r2SCAN+rVV10 predicts that the (11-1) surface of Rb2SnTe4 [P21/c] has a VBM depth below vacuum of 4.80 eV.
r²SCAN predicts that the (10-11) surface of LiAuGe2Cl6 [R-3] has a VBM depth below vacuum of 7.02 eV.
r²SCAN predicts that the (100) facet of orthorhombic tin selenide [Pnma] has a VBM depth below vacuum of 4.79 eV. As measured, it has an ionisation energy of 4.92 eV (orthorhombic (GeS-type, Pnma), (100) face, XPS secondary cut-off).
r2SCAN+rVV10 gives the (0001) facet of 2H-molybdenum diselenide a VBM depth below vacuum of 5.38 eV.